DFT results

Task: estimate the r2SCAN result for Ga3In3Sb2P4 (#8) ((001) biaxial strain, ε∥ = +1.6%, ε⊥ = 0).
Answer: calculated energy band gap 0.30 eV

Task: estimate the PBEsol+DMFT result for WC-type NbN (+1.2% [11-20]/[0001] shear strain).
Answer: calculated energy band gap 0.00 eV
When unstrained NbN (phase not stated) is measured, the band gap is 0 eV (a metal, no gap).

Task: estimate the HISS result for α-TeO2 (P41212) (-1% biaxial strain in the (110) plane).
Answer: calculated energy band gap 4.72 eV
In experiments on unstrained TeO2 (P41212), the band gap is 3.58 eV (powder, 295 K, diffuse reflectance).

Task: estimate the MS-PBEl result for β-MoGe2 (I4/mmm) (-2.4% uniaxial strain along [100]).
Answer: calculated energy band gap 0.00 eV
In experiments on unstrained MoGe2 (phase not stated), the band gap is 0 eV (metallic, no gap).

Task: estimate the HSE06 result for Mn3BiI3 (Pm) (on the lattice of Zn3BiI3) (remark: doubtful).
Answer: calculated energy band gap 0.63 eV

Q: What does MS2 give for PtBe5 (#216) (-2.4% (001) biaxial strain) (remark: doubtful: the gap is so narrow that the bands may be crossed or inverted)?
A: The calculated energy band gap is 0.02 eV.

Q: What does HSE06 give for WHf3N4 (#65)?
A: The calculated energy band gap is 0.00 eV.

Task: estimate the PBEsol result for Pb2Cd2S3Te (Pm) (+4.5% uniaxial strain along [010]).
Answer: calculated energy band gap 0.91 eV

Task: estimate the PBEsol result for CuKH2 (#12) (uniaxial strain ε = +1% along [001]).
Answer: calculated energy band gap 1.16 eV

Q: What does HSE06 give for AlSc2N3 (#12)?
A: The calculated energy band gap is 1.37 eV.

Task: estimate the r2SCAN0 result for MoHgO4 (#15).
Answer: calculated energy band gap 4.58 eV

Task: estimate the PBEsol result for HfCuAs2 (#166).
Answer: calculated energy band gap 0.00 eV